DFT results

When Sc2Si2O7 (C2/m) is measured, the volume is 11.47 Å³/atom (diffraction).
Q: What does DFT-PBE give for thortveitite (Sc2Si2O7) in #12?
A: The volume per atom is 11.8 Å³/atom.

Task: estimate the DFT-PBE result for ordered ScTa0.5Nb0.5O4 in #5.
Answer: volume per atom 11.3 Å³/atom

Task: estimate the PET-MAD-S 1.6 (machine-learned potential) result for SrSi6 in #63.
Answer: volume per atom 19.2 Å³/atom

In experiments on GeS (Pnma), the volume is 20.48 Å³/atom (diffraction).
Task: estimate the DFT (LDA) result for orthorhombic GeS in Pnma.
Answer: volume per atom 18.9 Å³/atom

Q: What does PET-OMAD-S+D3(BJ) (machine-learned potential) give for ordered Sr0.5Ca0.5TiO3 in #121?
A: The volume per atom is 11.2 Å³/atom.

Task: estimate the PET-OMat-S (machine-learned potential) result for Mg3HgTe4 in P-43m.
Answer: volume per atom 35.1 Å³/atom

Measurements on ZnTe (F-43m) find a volume of 28.22 Å³/atom (diffraction).
Q: What does DFT-PBEsol give for ZnTe in #216?
A: The volume per atom is 27.9 Å³/atom.

Task: estimate the PET-OMat-S (machine-learned potential) result for Ta2NbC3 in #71.
Answer: volume per atom 11.3 Å³/atom

Task: estimate the MACE-MPA-0 (machine-learned potential) result for Al3InN2As2 in P3m1.
Answer: volume per atom 17.6 Å³/atom

As measured, AuPb2 (I4/mcm) has a volume of 25.13 Å³/atom (diffraction).
Task: estimate the EAM (force field) result for anyuiite (AuPb2) (remark: doubtful: it relaxed to a cell whose proportions differ from the given one's by over 8%).
Answer: volume per atom 26.3 Å³/atom

Task: estimate the DFT-PBE result for ordered In0.6Ga0.4P0.4As0.6 in #160.
Answer: volume per atom 26.0 Å³/atom

Task: estimate the PET-MAD-S 1.6+D3(BJ) (machine-learned potential) result for ordered Sc0.25In0.25Al0.25Ga0.25N in #6.
Answer: volume per atom 12.6 Å³/atom

Q: What does GFN1-xTB (tight binding) give for ordered Si0.5Sn0.25Ge0.25 in #115?
A: The volume per atom is 24.9 Å³/atom.

Task: estimate the DFT (LDA) result for ordered AlP0.25Sb0.75 in #38.
Answer: volume per atom 26.1 Å³/atom

Task: estimate the rigid-ion Morse (force field) result for ordered Ge0.5Si0.5O2 in #109.
Answer: volume per atom 8.9 Å³/atom

Q: What does MACE-MPA-0 (machine-learned potential) give for RuNiSi2 in P21?
A: The volume per atom is 12.2 Å³/atom.